First-principles data

Formula & Symmetry & Case & Functional & Remark & net magnetic moment μ [μB per atom] & lab value \\
\hline
HIV & No. 194 & - & PBE & - & 1.00 & - \\
S$_{2}$Se$_{2}$VW & No. 156 & biaxial ε$_{∥}$ = +1.2%, (0001) plane & rev-vdW-DF2 & - & 0.13 & - \\
NiPd & No. 187 & biaxial ε$_{∥}$ = +1.5%, (10$\bar{1}$0) plane & LDA & - & 0.50 & - \\
O$_{7}$RuSr$_{3}$Zr & No. 107 & at p = 4 GPa & HSE06 & - & 0.17 & - \\
CoCuNi$_{2}$ & No. 10 & - & PBE & - & 0.69 & - \\
KCr4F13 & I-4 & - & PBE+U & - & 0.00 & - \\
Fe$_{3}$Ni$_{5}$ & No. 6 & - & PBEsol & - & 1.33 & - \\
BaHfO$_{6}$Ti$_{2}$ & No. 155 & at p = 6 GPa & BLYP & - & 0.13 & - \\
AsO$_{5}$V & No. 14 & - & PBE+U & - & 0.00 & - \\
CoCsF$_{6}$Fe & No. 15 & - & r²SCAN & - & 0.00 & - \\
stannite-type CoCu$_{2}$S$_{4}$Sn & - & - & PBEsol & not the ground state & 0.33 & - \\
CuMnO$_{2}$ & No. 2 & at p = 4.5 GPa & r2SCANh & - & 0.00 & - \\
MnFe3 & P4/mmm & -2% biaxial strain in the (110) plane & RPBE & - & 1.91 & - \\
Co$_{3}$Fe$_{3}$Si$_{2}$ & No. 160 & +1% biaxial strain parallel to (0001), zero out-of-plane strain & LDA & - & 1.22 & unstrained Fe1.5Co1.5Si (alloy, Fm-3m): saturation moment per atom 1.405 μB (1.8 K, SQUID magnetometry) \\
AsCrNi & No. 189 & - & LAK & - & 1.05 & net moment 0.37 μB/atom (at 4.2 K, from magnetisation, by an Arrott plot, on a polycrystal) \\
FeMnNiPd & No. 99 & - & PBEsol & - & 1.88 & - \\
Cl$_{6}$CrTi & - & freestanding sheet & PBE+D2 & - & 0.50 & - \\
Co$_{3}$Fe$_{2}$Pt & No. 65 & biaxial ε$_{∥}$ = -0.8%, (100) plane & PBEsol & - & 1.80 & - \\
Na4Fe3O6 & C2/m & - & PBE+U & - & 0.00 & - \\
Mn$_{3}$NPt & No. 166 & +3% biaxial strain parallel to (10$\bar{1}$0), zero out-of-plane strain & LDA & - & 0.00 & - \\
Fe$_{2}$Mn & No. 12 & -2.25% [100] uniaxial strain, lateral dimensions fixed & PBEsol & doubtful & 0.00 & - \\
GdAs & Fm-3m & - & r2SCAN+D3(BJ) & - & 3.50 & - \\
CoCu$_{2}$ & No. 139 & [001]–[100] shear strain: +3.6% & PBE & - & 0.53 & - \\
FeO$_{3}$Sb & No. 160 & - & revTPSS & - & 0.00 & - \\